Q: What does MACE-MPA-0 (machine-learned potential) give for NbCoGa2 (P4/mmm) (-3% uniaxial strain along [100], other dimensions held) (remark: without LO-TO splitting)?
A: The highest-frequency Γ mode without LO–TO splitting is 247 cm-1.

Task: estimate the MACE-MPA-0 (machine-learned potential) result for ordered Hf$_{0.5}$Zr$_{0.5}$B$_2$ (Immm).
Answer: frequency of the lowest Γ-point optical mode (negative values denote imaginary frequencies) 177.1 cm-1

Task: estimate the GGA-PBEsol result for RhCuAl6 (P4/mmm).
Answer: theoretical bandgap 0.00 eV

Q: What does HISS give for L12 ZrAl3 (Pm-3m) (at 12 GPa)?
A: The atomic volume is 15.5 A^3/atom.
As measured, ZrAl3 (I4/mmm) at ambient pressure has a volume of 17.28 Å³/atom (diffraction).

Q: What does OFR2 give for B$_4$P$_2$AsSb (R3m)?
A: The hole eff. mass (directional harmonic avg.) is 0.295 m_0.

Q: What does GGA-PBEsol give for Li$_7$O$_2$Cl$_3$ (I4/mmm) (remark: without LO-TO splitting)?
A: The highest-frequency Γ mode without LO–TO splitting is 594 cm-1.

Task: estimate the GGA-PBEsol result for Ir$_2$AuZn$_4$ (Cmmm).
Answer: electron-phonon resistivity at 300 K 7.1 μΩ·cm

Task: estimate the HSE06+BSE result for GaAlB2N4 (Amm2).
Answer: index of refraction n at a wavelength of 589 nm accounting for electron-hole attraction 2.290